DFT results

Crystal  Symmetry  Theory  Volume [A^3/atom]  experiment
BaMnAsF  P4/nmm  DFT-r2SCAN  21.9  -
Lu-Th-Pd compound Lu2ThPd2  R-3  DFT-r2SCAN  23.8  -
LaSeS  Immm  DFT-r2SCAN  27.9  -
YFe6Ge6  P6/mmm  DFT-r2SCAN  14.3  -
Rh-Ga compound RhGa3  P42/mnm  DFT-r2SCAN  17.3  RhGa3 (Cmc21): volume = 15.56 Å³/atom (diffraction)
magnesium aluminium hydride (MgAl2H8)  P2  r2SCAN+rVV10  9.0  -
K2OsI6  P21/c  DFT-PBE  40.9  -
ZrBeC (zirconium beryllium carbide)  P63/mmc  DFT-r2SCAN  10.4  -
CsAgF6  R-3  DFT-r2SCAN  17.5  -
BaMgZnN2 (barium magnesium zinc nitride)  P-3m1  DFT-r2SCAN  15.1  -
scheelite-type barium molybdate(VI)  I41/a  r2SCAN+rVV10  16.5  volume = 16.67 Å³/atom (298 K, diffraction)
LaRu3B2 (lanthanum ruthenium boride)  P6/mmm  DFT-PBE  13.7  volume = 13.63 Å³/atom (diffraction)
SiPH6Br  Cm  r2SCAN+D4  15.0  -
antimony sesquioxide (Sb2O3)  Ama2  DFT-PBE  22.4  Sb2O3 (Fd-3m): volume = 17.34 Å³/atom (diffraction)
NaLiFeO3 (sodium lithium iron oxide)  Fdd2  r2SCAN+U  9.7  -
LiOH·4H2O  Cm  r2SCAN+D4  7.0  -